Simulation summary

## orthorhombic MoFeB₂ (space group Pmc2₁), biaxially strained by -2% in the (100) plane
PBEsol results
length of lattice vector a: 3.023 Å
b: 4.240 Å
cell length c: 5.556 Å
D_calc: 8.089 g cm⁻³
nearest-neighbor distance averaged over all atoms: 1.982 Å
shortest Mo nearest-neighbour distance: 2.233 Å

## CsCl-type TaMo
SevenNet-0 (machine-learned potential) results
incompressibility: 236 GPa

## Li2TaNbS6 (space group Pmc21)
MACE-MPA-0 (machine-learned potential) results
remark: without LO-TO splitting
highest-frequency Γ mode without LO–TO splitting: 421 cm-1

## monoclinic Ge₂Bi₂Te₅ (space group Cm)
PET-OMAD-S (machine-learned potential) results
lowest optical-branch frequency at the BZ center (negative for an imaginary mode): -67.64 cm-1

## NiCu (space group C2/m), +1.2% shear strain between [001] and [010]
PBE results
net magnetic moment μ: 0.09 μ_B/atom

## wurtzite BP (space group P63mc)
PBE results
remark: without LO-TO splitting
highest-frequency Γ mode without LO–TO splitting: 796 cm-1
lab value: BP (zinc blende, F-43m): highest zone-centre phonon 794 cm⁻¹ (300 K, Raman scattering)

## tetragonal ordered HgS₀.₅Te₀.₅ (space group P4̄m2)
PET-OMat-S (machine-learned potential) results
remark: without LO-TO splitting
highest-frequency Γ mode without LO–TO splitting: 194 cm-1

## tetragonal Fe₂CoNi (space group I4/mmm)
EAM (force field) results
incompressibility: 140 GPa

## CaH₂O₂, 2D form, strained +3% along both in-plane axes
MACE-MPA-0 (machine-learned potential) results
lowest optical-branch frequency at the BZ center (negative for an imaginary mode): 240.7 cm-1

## monoclinic TiVS₂Se₂ (space group P2/m)
PBE+D3(BJ) results
net magnetic moment μ: 0.09 μ_B/atom

## monoclinic Hf₆CN₅ (space group C2/m), +0.8% axial strain in the [100] direction
PET-OMAD-S (machine-learned potential) results
energy difference ΔE with respect to the unstrained lattice: 1.106 meV atom⁻¹
uniaxial tensile stress (negative in compression): 3.794 GPa

## monoclinic Ge₁₁Si (space group Cm)
PET-OMAD-S (machine-learned potential) results
elastic Debye temperature θD: 330.5 K

## tetragonal K₂TaSbO₆ (space group P4/mmm), uniaxial strain ∥ [110]: +3%, transverse dimensions constant
HSE06@PBE results
calculated band-gap energy: 2.01 eV

## trigonal CoCuSbP (space group P3m1), biaxially strained by -1% in the (112̄0) plane
PBE results
εzz (z normal to the (112̄0) plane): 1.053 %

## anatase TiO₂, biaxially strained by +1.2% in the (001) plane
PBE results
remark: doubtful
low-frequency dielectric constant: 88.3
lab value: unstrained TiO2 (anatase, I41/amd): static permittivity 31 (average over directions)

## rhombohedral ordered Sn₀.₇₅Si₀.₂₅O₂ (space group R3̄)
PBEsol results
calculated minimum direct band gap: 1.324 eV